Simulation summary

| compound | space group | case | theory | remark | volume [Å³/atom] | expt. |
|---|---|---|---|---|---|---|
| ZrSn2S6 | C2/m | -0.75% biaxial strain in the (001) plane | rev-vdW-DF2 | - | 22.8 | - |
| GaN | P-6m2 | - | DFT (LDA) | doubtful: it relaxed to a cell whose proportions differ from the given one's by over 8% | 12.6 | GaN (P63mc): volume 11.52 Å³/atom (diffraction) |
| In3B5As8 | Pm | - | PET-MAD-S 1.6 (machine-learned potential) | - | 19.7 | - |
| In5GaN6 | Pmm2 | - | MACE-MPA-0 (machine-learned potential) | - | 15.4 | - |